When a (0001) thin film of SiO2 (thickness: approx. 9 Å) is calculated with PBE, the E_vac − E_CBM is 4.56 eV. We ran PBE on the PtNiSi2 (100) surface (space group Pmn2_1) (d_slab = 5.3 Å) and found that its work function φ is 4.67 eV. We ran PBEsol on SnSi2Ge3 (space group Imm2) and found that its modulus of rigidity (Hill average) is 47.27 GPa and its Young's modulus (Voigt–Reuss–Hill average) is 115.8 GPa. We ran PBEsol on a (100) thin film of WIr (around 11 angstroms thick, outermost iridium swapped out for rhodium) and found that its D(E) averaged from about 0.2 eV below to about 0.2 eV above EF is 0.750 states/eV per atom. We ran LDA on the CdHgSSe (11-20) surface (space group R3m) (d_slab = 8.4 Å) and found that its valence band maximum below the vacuum level is 5.75 eV. When Ag8O3F (space group P-3m1) is calculated with SevenNet-l3i5 (machine-learned potential), the bulk modulus B is 103 GPa. When W4Cr (space group R-3m) is calculated with PET-OMat-S (machine-learned potential), the lowest zone-center optical phonon frequency (negative if imaginary) is 157.3 cm⁻¹. When the (10-10) surface of hcp Cu (space group P63/mmc) (6.6 Å film) is calculated with LDA, the D(E) averaged from about 0.2 eV below to about 0.2 eV above EF is 0.366 states/eV per atom. When a neutral Mn vacancy in MnBi2Te4 (space group R-3m) (28-atom supercell at +3% (0001) epitaxial strain) is calculated with rev-vdW-DF2, the net spin magnetic moment per cell is 13.08 Bohr magnetons and the largest on-site spin moment is 3.970 Bohr magnetons. When a two-dimensional (2D) nanosheet of YTaSe6 (space group Pm) (2L) is calculated with r2SCAN (remark: doubtful), the work function φ is 5.73 eV. In the lab, CdTe (F-43m) shows a volume of 34.01 Å³/atom (diffraction). When sphalerite-type CdTe is calculated with Stillinger-Weber (force field), the volume is 34.4 Å³/atom. When the diamond-cubic Ge (111) surface (space group Fd-3m) (H-terminated 13.3 Å slab) is calculated with LDA, the theoretical band-gap energy is 0.54 eV.